Calculated properties

crystal & space group & case & functional & remark & result & experiment \\
\hline
Mg$_2$Hf$_2$Pd intermetallic & I4/mmm, No. 139 & - & DFT-r2SCAN & - & density 8.375 g/cm³; mean distance to the nearest neighbour 2.946 Å; lattice constant a 3.058 Å; lattice constant c 21.71 Å; mean distance from the Hf site to its 13 nearest neighbours 3.099 Å & - \\
CoZn$_3$ intermetallic & I4/mmm, No. 139 & - & DFT-r2SCAN & doubtful: a missing or small moment may come from starting with too little spin, or none & density 8.517 g/cm³; mean distance to the nearest neighbour 2.526 Å; lattice constant a 3.572 Å; lattice constant c 7.797 Å; mean distance from the Zn site to its 12 nearest neighbours 2.604 Å & - \\
Y2NiGe & Amm2 & - & DFT-r2SCAN & - & density 5.920 g/cm³; mean distance to the nearest neighbour 2.752 Å; lattice constant a 4.107 Å; lattice constant b 3.942 Å; lattice constant c 10.71 Å; mean distance from the Ni site to its 9 nearest neighbours 2.885 Å & - \\
GaAsO4 & F-43m & - & DFT-r2SCAN & - & density 2.732 g/cm³; mean distance to the nearest neighbour 1.680 Å; lattice constant a 7.975 Å; mean distance from the As site to its 4 nearest neighbours 1.657 Å & GaAsO4 (hexagonal, P3121): density 4.2 g/cm³ (calculated from X-ray cell) \\
Zr$_4$Cu intermetallic & I4/mmm, No. 139 & - & DFT-r2SCAN & - & density 6.846 g/cm³; mean distance to the nearest neighbour 2.978 Å; lattice constant a 3.191 Å; lattice constant c 20.42 Å; mean distance from the Cu site to its 12 nearest neighbours 2.961 Å & - \\
Bi2 P1 S3 Sc6 & C2/m, No. 12 & - & DFT-r2SCAN & - & density 5.388 g/cm³; mean distance to the nearest neighbour 2.670 Å; lattice constant a 6.782 Å; lattice constant b 11.70 Å; lattice constant c 6.725 Å; β of the conventional cell 109.7 ° & - \\
copper gold vanadium oxide (CuAuV$_2$O$_6$) & R3, No. 146 & - & DFT-HSE06 & - & density 6.442 g/cm³; mean distance to the nearest neighbour 1.818 Å; lattice constant a 4.976 Å; lattice constant c 16.53 Å; mean distance from Cu to its 6 nearest neighbours 2.544 Å; mean distance from Au to its 6 nearest neighbours 2.455 Å & - \\
Cd1 Pb1 S1 Se1 & C2/m, No. 12 & - & DFT-r2SCAN & - & density 7.229 g/cm³; mean distance to the nearest neighbour 2.836 Å; lattice constant a 13.66 Å; lattice constant b 4.117 Å; lattice constant c 7.145 Å; β of the conventional cell 100.1 ° & - \\
In2Ga3BSb6 & Pmm2 & - & DFT-r2SCAN & - & density 5.654 g/cm³; mean distance to the nearest neighbour 2.633 Å; lattice constant a 4.308 Å; lattice constant b 4.308 Å; lattice constant c 18.68 Å; mean distance from the Sb site to its 4 nearest neighbours 2.662 Å & - \\
Hf2 N2 S1 & Immm, No. 71 & - & DFT-r2SCAN & - & density 8.426 g/cm³; mean distance to the nearest neighbour 2.222 Å; lattice constant a 3.495 Å; lattice constant b 4.119 Å; lattice constant c 11.42 Å; mean distance from the S site to its 4 nearest neighbours 2.648 Å & - \\
rubidium yttrium telluride (RbYTe$_2$) & R$\bar{3}$m, No. 166 & - & DFT-r2SCAN & - & density 4.738 g/cm³; mean distance to the nearest neighbour 3.249 Å; lattice constant a 4.521 Å; lattice constant c 25.51 Å; mean distance from the Y site to its 6 nearest neighbours 3.116 Å & - \\
As1 F4 O4 P3 & P1, No. 1 & - & rVV10 & - & density 2.660 g/cm³; mean distance to the nearest neighbour 1.666 Å; lattice constant a 5.306 Å; lattice constant b 6.335 Å; lattice constant c 6.650 Å; mean distance from As to its 3 nearest neighbours 1.828 Å & - \\
Ga8PAs3Sb4 & R3m & - & DFT-r2SCAN & - & density 5.308 g/cm³; mean distance to the nearest neighbour 2.508 Å; lattice constant a 4.160 Å; lattice constant c 81.44 Å; mean distance from the Ga site to its 4 nearest neighbours 2.549 Å & - \\
AgCuAl intermetallic & P$\bar{3}$m1, No. 164 & - & DFT-r2SCAN & - & density 7.616 g/cm³; mean distance to the nearest neighbour 2.643 Å; lattice constant a 4.325 Å; lattice constant c 5.340 Å; mean distance from the Ag site to its 14 nearest neighbours 2.834 Å & - \\
V & Im-3m & started as R-3m & DFT-r2SCAN & - & density 6.347 g/cm³; mean distance to the nearest neighbour 2.587 Å; lattice constant a 2.987 Å; shortest distance from V to another atom 2.587 Å & density 6100 kg/m³ (at STP), a = 3.04 Å (bcc) \\
AuPbBi intermetallic & P3m1, No. 156 & - & DFT-PBEsol & - & density 12.15 g/cm³; mean distance to the nearest neighbour 2.844 Å; lattice constant a 4.365 Å; lattice constant c 5.076 Å; mean distance from the Pb site to its 3 nearest neighbours 2.888 Å & - \\
ordered Ba$_{0.5}$Sr$_{0.5}$O & Pmma, No. 51 & - & DFT-r2SCAN & - & density 5.651 g/cm³; mean distance to the nearest neighbour 2.664 Å; mean distance from Ba to its 6 nearest neighbours 2.665 Å; mean distance from Sr to its 6 nearest neighbours 2.665 Å & - \\
CdSnGeO2Br2 & Cm & - & r²SCAN+rVV10 & - & density 5.437 g/cm³; mean distance to the nearest neighbour 2.264 Å; lattice constant a 12.49 Å; lattice constant b 3.671 Å; lattice constant c 8.196 Å; β of the conventional cell 126.3 ° & - \\
Mn$_2$VAl$_3$ intermetallic & P4/mmm, No. 123 & - & DFT-PBEsol & - & density 5.062 g/cm³; mean distance to the nearest neighbour 2.608 Å; lattice constant a 2.686 Å; lattice constant c 10.99 Å; mean distance from the V site to its 8 nearest neighbours 2.710 Å & - \\
ordered In$_{0.8}$Ga$_{0.2}$N & Immm, No. 71 & - & DFT-r2SCAN & - & density 8.285 g/cm³; mean distance to the nearest neighbour 2.250 Å; lattice constant a 3.224 Å; lattice constant b 4.599 Å; lattice constant c 16.20 Å; mean distance from the In site to its 6 nearest neighbours 2.308 Å & - \\
cadmium nitride (Cd$_3$N$_2$) & P6$_3$/mmc, No. 194 & - & DFT-r2SCAN & - & density 7.431 g/cm³; mean distance to the nearest neighbour 2.263 Å; lattice constant a 3.756 Å; lattice constant c 13.36 Å; mean distance from the Cd site to its first shell of neighbours 2.322 Å & Cd3N2 (Ia-3): density 7.67 g/cm³ \\
As4 Ga4 Hg1 S1 & R3m, No. 160 & - & DFT-r2SCAN & - & density 5.784 g/cm³; mean distance to the nearest neighbour 2.431 Å; lattice constant a 4.024 Å; lattice constant c 49.82 Å; mean distance from the Hg site to its 4 nearest neighbours 2.597 Å & - \\
ordered Al$_{0.5}$Ga$_{1.5}$Te$_3$ & P1, No. 1 & - & DFT-HSE06 & - & density 5.131 g/cm³; mean distance to the nearest neighbour 2.597 Å; lattice constant a 7.339 Å; lattice constant b 7.375 Å; lattice constant c 8.014 Å; mean distance from the Te site to its first shell of neighbours 2.645 Å & - \\
Hf$_2$Pd intermetallic & I4/mcm, No. 140 & - & DFT-r2SCAN & - & density 13.14 g/cm³; mean distance to the nearest neighbour 2.779 Å; lattice constant a 6.607 Å; lattice constant c 5.367 Å; mean distance from the Pd site to its 10 nearest neighbours 2.798 Å & - \\
PdB & P4/nmm & - & DFT-r2SCAN & - & density 8.740 g/cm³; mean distance to the nearest neighbour 2.099 Å; lattice constant a 2.909 Å; lattice constant c 5.265 Å; mean distance from the Pd site to its 4 nearest neighbours 2.140 Å & - \\
PdGa intermetallic & Pm$\bar{3}$m, No. 221 & - & DFT-r2SCAN & - & density 10.03 g/cm³; mean distance to the nearest neighbour 2.665 Å; lattice constant a 3.078 Å; mean distance from the Ga site to its 8 nearest neighbours 2.665 Å & - \\
potassium gallium fluoride (KGa$_2$F$_7$) & Cmmm, No. 65 & - & DFT-r2SCAN & - & density 4.263 g/cm³; mean distance to the nearest neighbour 1.999 Å; lattice constant a 6.123 Å; lattice constant b 10.47 Å; lattice constant c 3.787 Å; mean distance from the Ga site to its 7 nearest neighbours 1.973 Å & - \\
NbOsP & F-43m & - & DFT-r2SCAN & - & density 10.30 g/cm³; mean distance to the nearest neighbour 2.543 Å; lattice constant a 5.872 Å; mean distance from the P site to its 4 nearest neighbours 2.543 Å & - \\
beta-BaZn$_2$As$_2$ & I4/mmm, No. 139 & - & DFT-r2SCAN & - & density 6.021 g/cm³; mean distance to the nearest neighbour 2.740 Å; lattice constant a 4.111 Å; lattice constant c 13.64 Å; mean distance from the Zn site to its 4 nearest neighbours 2.559 Å & a = 4.12, c = 13.578 Å (powder, XRD) \\
cesium cadmium gallium chloride (CsCdGaCl$_6$) & P312, No. 149 & - & DFT-r2SCAN & - & density 3.023 g/cm³; mean distance to the nearest neighbour 2.534 Å; lattice constant a 6.542 Å; lattice constant c 7.820 Å; mean distance from the Cd site to its 6 nearest neighbours 2.630 Å & - \\
copper tin telluride (Cu$_4$SnTe$_4$) & I$\bar{4}$2m, No. 121 & - & DFT-r2SCAN & - & density 6.562 g/cm³; mean distance to the nearest neighbour 2.636 Å; lattice constant a 5.987 Å; lattice constant c 12.47 Å; mean distance from the Sn site to its 10 nearest neighbours 2.896 Å & - \\
Ca$_2$Ru intermetallic & Fm$\bar{3}$m, No. 225 & - & DFT-r2SCAN & - & density 3.749 g/cm³; mean distance to the nearest neighbour 2.965 Å; lattice constant a 6.847 Å; mean distance from the Ru site to its 8 nearest neighbours 2.965 Å & - \\